Computed values

formula; symmetry; system; theory; remark; result; measured
Sn2Si4CGe5; P1; Bi substituting for Sn (site 1 of 2), 1 in 4; WC; -; mean density of states in a window of roughly ±0.4 eV centred on EF 0.154 states/eV per atom; -
hexagonal magnesium sulfide; No. 186; -; PET-OMat-S (machine-learned potential); -; V/N 23.1 Å³/atom; MgS (Fm-3m): volume 17.61 Å³/atom (diffraction)
trigonal ordered Mg0.75Zn0.25O(11-20) surface; No. 156; 8.0 Å film; revPBE; -; theoretical lowest direct bandgap 2.580 eV; -
monoclinic WRuIr2O8; No. 10; -; rSCAN; doubtful: it includes the strain energy of another functional's geometry; ΔH_mix relative to WRu3O8 (P2/m) and WIr3O8 (P2/m) -6.633 meV atom⁻¹; -
Ca2SeTe; R3m; (11-20) surface, 9.5 Å film; WC; -; ionization potential 5.16 eV; -
monoclinic Mo3S4Se2; No. 8; freestanding sheet, 2 layers; DFT-LDA; doubtful; ionization potential 5.01 eV; -
Li2TaSbO6; R-3; -; MACE-MPA-0 (machine-learned potential); -; lowest zone-centre optic mode frequency (negative when imaginary) -73.91 cm⁻¹; -
MgSiO3; -; (100) film, about 10 Å thick (on the ordered crystal's own axes); HSE06@PBE; -; ionization potential 7.89 eV; -
orthorhombic BiIr2NbS8; No. 31; freestanding sheet, 1 layer; HSE; doubtful; ionization potential 6.34 eV; -
tetragonal IrCoSi4(101) surface; No. 123; 6.4 Å film; GGA-PBE; -; mean density of states in a window of roughly ±0.2 eV centred on EF 0.486 states/eV per atom; -
monoclinic Pb2Bi2Te5(010) surface; No. 8; 12.7 Å film; GGA-PBE; doubtful: it includes the strain energy of another functional's geometry; surface energy σ 0.11 J m-2; -
orthorhombic ordered Cd0.75Zn0.25S; No. 38; -; SevenNet-l3i5 (machine-learned potential); -; V/N 24.6 Å³/atom; -